With anisotropic Eliashberg theory in r2SCAN, we obtain for La3B2N4 (space group Immm) a superconducting temperature by anisotropic Eliashberg theory in r2SCAN of 0.0 K. Calculations on hexagonal SrGa5 (space group P6/mmm) with anisotropic Eliashberg theory in r2SCAN yield a superconducting temperature by anisotropic Eliashberg theory in r2SCAN of 8.8 K. Calculations on anti-CdI2-type Ti2O with anisotropic Eliashberg theory in r2SCAN yield a superconducting temperature by anisotropic Eliashberg theory in r2SCAN of 0.0 K. With anisotropic Eliashberg theory in r2SCAN, we obtain for cubic YMgCu4 (space group F-43m) a superconducting temperature by anisotropic Eliashberg theory in r2SCAN of 0.0 K. Calculations on Pt7In (space group Fm-3m) with anisotropic Eliashberg theory in r2SCAN yield a superconducting temperature by anisotropic Eliashberg theory in r2SCAN of 0.6 K. Calculations on Ti4N5 (space group I4/m) with anisotropic Eliashberg theory in r2SCAN yield a superconducting temperature by anisotropic Eliashberg theory in r2SCAN of 15.7 K. Calculations on cubic AgAu7 (space group Fm-3m) with anisotropic Eliashberg theory in r2SCAN yield a superconducting temperature by anisotropic Eliashberg theory in r2SCAN of 0.0 K. With anisotropic Eliashberg theory in r2SCAN, we obtain for orthorhombic Zr3ZnO (space group Cmcm) a superconducting temperature by anisotropic Eliashberg theory in r2SCAN of 1.4 K. With anisotropic Eliashberg theory in r2SCAN, we obtain for hexagonal Nb3AlC2 (space group P63/mmc) a superconducting temperature by anisotropic Eliashberg theory in r2SCAN of 0.6 K. With anisotropic Eliashberg theory in r2SCAN, we obtain for orthorhombic MgHf3O (space group Cmcm) a superconducting temperature by anisotropic Eliashberg theory in r2SCAN of 0.3 K. Calculations on trigonal Ti3C2N (space group P-3m1) with anisotropic Eliashberg theory in r2SCAN yield a superconducting temperature by anisotropic Eliashberg theory in r2SCAN of 0.0 K. With anisotropic Eliashberg theory in r2SCAN, we obtain for hexagonal Ti2TaAlC2 (space group P63/mmc) a superconducting temperature by anisotropic Eliashberg theory in r2SCAN of 0.0 K. With anisotropic Eliashberg theory in r2SCAN, we obtain for monoclinic Sr2CaSi2N2 (space group P21/m) a superconducting temperature by anisotropic Eliashberg theory in r2SCAN of 0.0 K. Calculations on tetragonal La2SbO (space group P4/nmm) with anisotropic Eliashberg theory in r2SCAN yield a superconducting temperature by anisotropic Eliashberg theory in r2SCAN of 0.6 K. Calculations on hexagonal PrPdAl (space group P-62m) with anisotropic Eliashberg theory in r2SCAN yield a superconducting temperature by anisotropic Eliashberg theory in r2SCAN of 0.9 K. In experiments on SrPd2P2 (I4/mmm), the superconducting temperature is 0.7 K (by heat capacity, on a single crystal). With anisotropic Eliashberg theory in r2SCAN, we obtain for tetragonal SrPd2P2 (space group I4/mmm) a superconducting temperature by anisotropic Eliashberg theory in r2SCAN of 1.6 K. With anisotropic Eliashberg theory in r2SCAN, we obtain for Th2Pt3Al5 (space group Cmc21) a superconducting temperature by anisotropic Eliashberg theory in r2SCAN of 0.0 K.